We ran r²SCAN+rVV10 on an interstitial hydrogen atom in tetragonal CaYSbTe (space group P4/mmm, No. 123) and found that its Eb of one added H atom is -0.99 eV and its relaxation volume of one H interstitial is 0.0 Å^3.

We ran a Pourbaix diagram (r²SCAN, with tabulated energies of ions and oxides) on monoclinic Cs2Ir5O10 (space group P21/m, No. 11) (pH: 7) and found that its Pourbaix decomposition energy at pH 7 and 1.23 V is 0.33 eV atom⁻¹, its fraction of atoms, not counting oxygen and hydrogen, that pass into solution or the gas phase at pH 7 and a potential of 1.23 V is 29 % and its volume ratio of oxygen-containing solid products to the parent phase at pH 7 and 1.23 V is 0.5.